Computed values

| Formula | Symmetry | Case | experiment | Functional | Remark | Result |
|---|---|---|---|---|---|---|
| RhCu2Zn5 | P4/mmm | - | - | r2SCAN+rVV10 | - | density ρ 9.02 g/cm³; signed distance to the hull of all other phases (positive above) 30 meV/atom; cohesive energy E_c 3.03 eV/atom; electronic density of states at the Fermi level N(E_F) 0.34 per eV per atom |
| InVO4 | Cmcm | - | bulk modulus = 69 GPa (powder, synchrotron X-ray diffraction in a diamond-anvil cell) | r2SCAN, Reuss's bound at 300 K | - | bulk modulus in the Reuss approximation at T = 300 K from the r2SCAN meta-GGA 80.0 GPa |
| orthorhombic ZnSb | Pbca | - | bulk modulus = 54.8 GPa (roughly, at 300 K, from ultrasonic elastic constants) | r2SCAN | - | bulk modulus B_0 55 GPa |
| CuGe12Si16P3 | P1 | interstitial Ni | - | r2SCAN | - | ΔV on adding one Ni atom 9.4 Å³; change in total magnetization of the cell upon insertion of one Ni atom 0.00 μ_B |
| Pt4Cu3Ge | P4/mmm, no. 123 | - | - | r2SCAN | - | E_f -0.15 eV/atom |
| La8Si5ON14 | P-1, no. 2 | - | - | r2SCAN | - | magnetic moment 0.00 μ_B/atom |
| Ti2NbMo2 (10-14) | R-3m, no. 166 | - | - | r2SCAN | - | surface energy 2.50 J m-2 |
| Na2Ni2C12O12·2H2O | P21/c, no. 14 | - | - | r2SCAN | - | calculated bandgap 2.93 eV |
| Ni3(AsO4)2 | Cmce | (131) surface | - | r2SCAN | - | surface energy 1.16 J m-2 |
| Ca2VPt7P3 | I-4m2, no. 119 | - | - | r2SCAN | - | shear modulus G 57 GPa; modulus of elasticity 154 GPa |
| BaSnO2 | Pmmn, no. 59 | - | - | derived from HSE06, and from the study of self-trapping (r2SCAN+rVV10, with the carrier's self-interaction removed), with any spin-orbit correction | - | calculated bandgap with any SOC correction, minus the depth of the hole polaron level 1.65 eV |
| Y3AsSe2 | Immm, no. 71 | - | - | r2SCAN+rVV10 | - | lowest E_f (antisite pair) 10.96 eV |
| Ti6N | R-3 | - | - | r2SCAN | - | magnetic moment 0.00 μ_B/atom |
| Nb2MnFe3 | P63/mmc | - | - | r2SCAN | - | bulk modulus B_0 164 GPa |
| MgZr2In5 | P4/mmm | - | - | r2SCAN | - | magnetic moment 0.00 μ_B/atom |
| Sm3Au3Bi4 | I-43d, no. 220 | - | - | HSE06+D3 | 4f levels left out | calculated bandgap 0.85 eV |
| Ti2NbPd | Fm-3m, no. 225 | - | - | r2SCAN+rVV10 | - | bulk modulus B_0 160 GPa |
| 1T-palladium ditelluride | - | - | volume = 23.90 Å³/atom (113 K, diffraction) | r2SCAN | - | volume 25.1 Å³/atom |
| Zr2TaCo2 | Immm | - | - | revTPSS | - | volume 16.5 Å³/atom |
| CdZnSi2P4 | I-4 | - | - | HSE06 with spin-orbit coupling | - | calculated bandgap 2.12 eV |
| La2Zn5In | Cmcm, no. 63 | - | - | r2SCAN | - | volume 21.7 Å³/atom |
| TiSn2O6 | P42/mnm, no. 136 | - | - | r2SCAN+rVV10 | - | E_f -2.40 eV/atom |
| serpentine Ni3Ge2O5(OH)4 (10-10) | P31m, no. 157 | - | - | r2SCAN+U+rVV10 | - | valence band maximum below the vacuum level 6.52 eV |
| alacranite (As8S9) | - | (10-1) surface | - | r2SCAN+rVV10 | - | surface energy 0.18 J m-2 |
| Y3ZrN4 | Cmmm, no. 65 | - | - | r2SCAN | - | E_f -1.97 eV/atom |
| rock-salt TiN | Fm-3m | neutral N vacancy | - | r2SCANh | - | net magnetic moment of the vacancy supercell relative to the pristine supercell 0.00 μ_B |
| Pr3Al4Si6 (10-12) | P-3m1, no. 164 | - | - | r2SCAN | - | electron work function 3.68 eV |
| RbSnO(AsO4) | Pna21 | - | - | r2SCAN | - | bulk modulus B_0 76 GPa |
| Ba7Sr8PrO16 | R-3m, no. 166 | - | - | r2SCAN0 | - | E_f -2.83 eV/atom |
| Zr3Zn2O | P4132 | interstitial N | - | r2SCAN | - | ΔV on adding one N atom 11.3 Å³; change in total magnetization of the cell upon insertion of one N atom -1.23 μ_B |
| Th5Rh2 (30-1) | C2/c, no. 15 | - | - | r2SCAN | - | surface energy 1.24 J m-2 |
| KBa2I5 | P21/c | - | - | r2SCAN+rVV10 | - | volume 43.0 Å³/atom |